First-principles data

- PdCrO2 (C2/m): WC density of states within about 0.4 eV of the Fermi level 0.289 states/eV per atom, largest spin moment on one atom 2.254 μB [lab value: PdCrO2 (delafossite, R-3m): ordered moment 2.2 μB (single crystal, for Cr, 2 K, single-crystal neutron diffraction)]
- Fe2CoPt (Amm2), uniaxial strain ∥ [001]: +3%: LDA density of states within about 0.4 eV of the Fermi level 1.104 states/eV per atom, spin polarisation near the Fermi level -46.75 %, largest spin moment on one atom 2.703 μB